DFT results

formula & space group & case & lab value & functional & remark & average volume per atom [Å3/atom] \\
\hline
Ge3SiO8 & C2/m, No. 12 & -1.6% axial strain in the [001] direction & - & rigid-ion Morse (force field) & - & 9 \\
NbP (niobium phosphide) & I4_1md, No. 109 & -0.8% axial strain in the [110] direction & - & r²SCAN & - & 16 \\
Hf2SnSiO8 & Cmm2, No. 35 & - & - & r²SCAN & - & 11 \\
NbMnP & Pnma, No. 62 & - & - & SevenNet-l3i5 (machine-learned potential) & - & 13 \\
ScAlN2 & P-3m1, No. 164 & - & - & PET-OMAD-S (machine-learned potential) & - & 10 \\
rock salt chromium mononitride & Fm-3m, No. 225 & - & volume 8.92 Å³/atom (diffraction) & GGA-PBE & not the ground state; doubtful & 9 \\
LiInTe2 & R3m & - & - & SevenNet-0 (machine-learned potential) & - & 33 \\
Ba2HfRuO6 & Fm-3m & +1.5% uniaxial strain along [001] & - & r²SCAN & - & 14 \\
Hg2TeO3 (mercury(I) tellurite) & Pma2, No. 28 & pressure: 0.5 GPa & Hg2TeO3 (Pma2) at ambient pressure: volume 19.69 Å³/atom (diffraction) & r2SCAN+D3(BJ) & - & 19 \\
φ-AgIn2 & I4/mcm & +3.6% biaxial strain in the (100) plane & unstrained AgIn2 (I4/mcm): volume 22.17 Å³/atom (diffraction) & MACE-MPA-0 (machine-learned potential) & - & 24 \\
TaNb2B2 & P4/mbm, No. 127 & - & - & GGA-PBE & - & 13 \\
InNaO & P4/mmm, No. 123 & +1% isotropic strain within the (001) plane & - & GGA-PBEsol & - & 17 \\
Li2Nb2O3Te3 & R3, No. 146 & - & - & GGA-PBEsol & - & 18 \\
Th2AsO2I & P4mm, No. 99 & - & - & GGA-PBEsol & - & 21 \\
NbMoAl6 & P4/mmm & at 16 GPa & - & GGA-PBEsol & - & 14 \\
FeSi-type RuSi & P213 & - & - & DFT-LDA & - & 13 \\